Al6TeO12 (space group R-3)
functional: evGW0@PBEsol
calculated smallest direct gap: 6.424 eV

AlBN2 (space group P-4m2), +2% biaxial strain in the (001) plane
functional: HSE06
calculated smallest direct gap: 4.318 eV

MgOCl (space group C2/m)
functional: DD-r²SCANH
calculated smallest direct gap: 7.678 eV

RbInS2 (space group R-3m)
functional: HSE06
calculated smallest direct gap: 3.005 eV
hole mass (harmonic mean over directions): 0.675 m_e

ordered Si0.5Ge0.5 (space group C2/m)
functional: HISS
calculated smallest direct gap: 1.692 eV

LaSeO3H (space group P2_1/m), on the lattice of LaSeO3F
functional: HSE06
calculated smallest direct gap: 4.269 eV

Sr2AlTaO6 (space group I4/m), on the lattice of Sr2AlBiO6
functional: HSE06
remark: doubtful
calculated smallest direct gap: 5.128 eV

Ba4SbTe2I (space group I4/mmm), on the lattice of Ba4SbTe2Br
functional: HSE06
calculated smallest direct gap: 1.173 eV

Ca2Pb3O8 (space group C2/m), at 5 GPa
functional: vdW-DF-cx
calculated smallest direct gap: 1.618 eV

Ca2TeCl2 (space group P-3m1)
functional: r2SCAN
calculated smallest direct gap: 3.660 eV

C2HgN2S2 (space group C2/m), at 1.5 GPa
functional: optPBE-vdW
calculated smallest direct gap: 2.107 eV

AgSnGaF6 (space group P3), +1.5% biaxial strain in the (0001) plane
functional: RS-DDH
calculated smallest direct gap: 6.591 eV

Rb2Mg2PSb (space group P4mm)
functional: HSE06
calculated smallest direct gap: 1.882 eV

GeBi4Te7 (space group P-3m1)
functional: LDA
calculated smallest direct gap: 0.305 eV
measured: band gap = 0.22 eV (0 K, intrinsic conductivity against temperature)

InAlB2As4 (space group Pmm2)
functional: PBEsol+D3
remark: doubtful: the gap is so narrow that the bands may be crossed or inverted
calculated smallest direct gap: 0.215 eV

AlSiP (space group P3m1), -4.5% uniaxial strain along [0001], other dimensions held
functional: DD-PBE0
calculated smallest direct gap: 2.039 eV